Formula & Space group & Case & Functional & Remark & Result & observed \\
\hline
tetragonal Co$_5$Zr$_3$B$_2$ & #127 & - & r²SCAN & - & V$_{zz}$(B) -0.18 ×10²¹ V/m²; B-site field-gradient asymmetry parameter 0.92; B quadrupolar coupling constant C$_Q$ (absolute value) 0.174 MHz; highest B NQR frequency 0.099 MHz & - \\
BaNiS2 & Cmcm & - & r²SCAN & - & volume 24.0 A^3/atom & BaNiS2 (P4/nmm): volume = 21.82 Å³/atom (diffraction) \\
monoclinic C$_{14}$H$_{16}$N$_2$S$_4$ & #15 & - & r²SCAN+rVV10 & - & elastic constant C$_{11}$ 22.9 GPa; elastic constant C$_{12}$ 8.5 GPa; elastic constant C$_{13}$ 9.2 GPa; elastic constant C$_{22}$ 17.5 GPa; elastic constant C$_{23}$ 7.9 GPa; elastic constant C$_{33}$ 19.1 GPa & - \\
tetragonal PdSc$_2$Ge$_2$ & #127 & - & r²SCAN & - & unscreened intraband plasma energy 2.91 eV; smallest eigenvalue of the unscreened plasma frequency tensor 2.77 eV; lowest plasmon energy ħω_pl 15.58 eV; total solar absorptance of an opaque surface 50 %; light transmittance τ$_v$ of a 10 nm layer 25 %; spectral extent of optical hyperbolicity 0.00 eV & - \\
orthorhombic ScFeO$_2$Cl$_2$ & #25 & - & HSE & - & largest unsigned sphere-projected magnetic moment among iron sites 3.98 Bohr magnetons; largest unsigned sphere-projected magnetic moment among oxygen sites 0.19 Bohr magnetons; largest unsigned sphere-projected magnetic moment among chlorine sites 0.17 Bohr magnetons & - \\
monoclinic Pt$_2$IrRh$_2$Co$_2$ & #12 & - & r²SCAN & - & electron occupation of the 3d subshell per cobalt atom 7.6; Co 3d-band center vs. E$_F$ (occupied states) -2.84 eV; electron occupation of the 4d subshell per rhodium atom 8.3; Rh 4d-band center vs. E$_F$ (occupied states) -2.92 eV; electron occupation of the 5d subshell per iridium atom 7.9; Ir 5d-band center vs. E$_F$ (occupied states) -3.44 eV & - \\
rhombohedral Ga$_2$InRhSc$_4$ & #166 & - & r²SCAN & - & reflectivity for light of wavelength 450 nm 46 %; reflectivity for light of wavelength 550 nm 45 %; reflectivity for light of wavelength 633 nm 46 %; reflectivity for light of wavelength 650 nm 47 % & - \\
monoclinic CeCaK$_2$Se$_4$ & #10 & - & r²SCAN + SOC & - & energy separation of the spin-split valence bands 0.00 meV; VB spin-splitting coefficient α 0.00 eV Å; CB spin splitting 0.00 meV; coefficient α of the linear-in-k spin splitting in the conduction band 0.00 eV Å & - \\
cubic Zn$_6$PdRhBa$_2$ & #225 & - & r²SCAN & - & volumetric mass density 6.28 g cm⁻³ & - \\
rhombohedral PbTiB$_2$O$_6$ & #148 & - & r²SCAN & - & E$_{hull}$ 12 meV atom⁻¹; cohesive energy of the solid 6.27 eV atom⁻¹; volumetric mass density 5.42 g cm⁻³; E$_{form}$ (SOC) -2.544 eV atom⁻¹ & - \\
yttrium francisite (YCu$_3$O$_8$Se$_2$Cl) & - & - & r²SCAN+U & - & electron occupation of the 3p subshell per chlorine atom 5.7; occupied Cl 3p band centre relative to the VBM -1.03 eV; electron occupation of the 2p subshell per oxygen atom 4.9; occupied O 2p band centre relative to the VBM -3.72 eV & - \\
La2CrC2 & P42/mnm & - & r²SCAN & - & volume scaling exponent of the magnetic moment 3.43; bulk modulus B 96.8 GPa & - \\
monoclinic UIn$_2$Br$_4$Cl$_2$ & #12 & - & r²SCAN+U & - & E$_{hull}$ 76 meV atom⁻¹; volumetric mass density 4.45 g cm⁻³ & - \\
hexagonal NiLa$_2$Ge$_3$ & #191 & - & r²SCAN & metallic, and in good metals electrons carry most of the heat & ratio of bulk modulus to shear modulus 1.45; P-wave velocity V$_P$ 4.92 km s⁻¹; speed of sound (transverse waves) 2.95 km s⁻¹; average sound velocity 3.26 km s⁻¹; Debye temperature (Θ$_D$) 345 K; κ$_{ph}$,min 0.76 W m⁻¹ K⁻¹ & - \\
tetragonal Ga$_3$Zn$_4$CuSr$_2$ & #115 & - & r²SCAN & - & formation energy -0.34 eV atom⁻¹ & - \\
rhombohedral Ir$_2$RhLa$_6$N & #146 & 193Ir Mössbauer parameters & r²SCAN & - & ⟨δ⟩ relative to Ir metal 3.35 mm/s & - \\
trigonal NiMnO$_2$H$_2$Cl$_2$ & #156 & - & r²SCAN+U+rVV10 & - & m$_e$* in the ab plane 3.2 m_e & - \\
Cs2US2Br4 & C2/m & - & r²SCAN shifted to the HSE06 gap + SOC & - & calculated offset of the absorption onset above the band gap 0.07 eV; photon energy at which the direct absorption coefficient reaches 10 μm⁻¹ 3.27 eV; α at 589 nm (direct transitions only) 0.00 per μm; ideal PCE at 0.5 μm absorber thickness (direct transitions only) 14.9 % & - \\
orthorhombic C$_{12}$H$_{12}$HoNaO$_{12}$ & #20 & - & r²SCAN+rVV10 & - & average electron effective mass 3.50 m_e & - \\
tetragonal PbNa & #142 & - & r²SCAN & - & ratio of bulk modulus to shear modulus 1.63; P-wave velocity V$_P$ 2.31 km s⁻¹; speed of sound (transverse waves) 1.34 km s⁻¹; average sound velocity 1.49 km s⁻¹; Debye temperature (Θ$_D$) 140 K; κ$_{ph}$,min 0.28 W m⁻¹ K⁻¹ & - \\
rhombohedral NdTlS$_2$ & #166 & - & GW (G₀W₀@r²SCAN) & 4f levels left out & calculated smallest direct gap 3.50 eV; QP weight at the VBM 0.77; CBM quasiparticle weight Z 0.80; bandgap calculated with spin–orbit coupling (SOC) 2.73 eV; calculated minimum direct band gap with spin-orbit coupling 3.48 eV & - \\
monoclinic VHf$_2$Se$_6$ & #12 & - & r²SCAN+rVV10 & - & formation energy -1.26 eV atom⁻¹ & - \\
monoclinic BiNaK$_2$Br$_6$ & #14 & - & r²SCAN+rVV10 & - & formation energy -1.51 eV atom⁻¹ & - \\
trigonal PtNaCsBr$_6$ & #149 & - & r²SCAN+rVV10 & - & E$_{hull}$ 105 meV atom⁻¹; cohesive energy of the solid 2.90 eV atom⁻¹; volumetric mass density 4.11 g cm⁻³; E$_{form}$ (SOC) -1.016 eV atom⁻¹ & - \\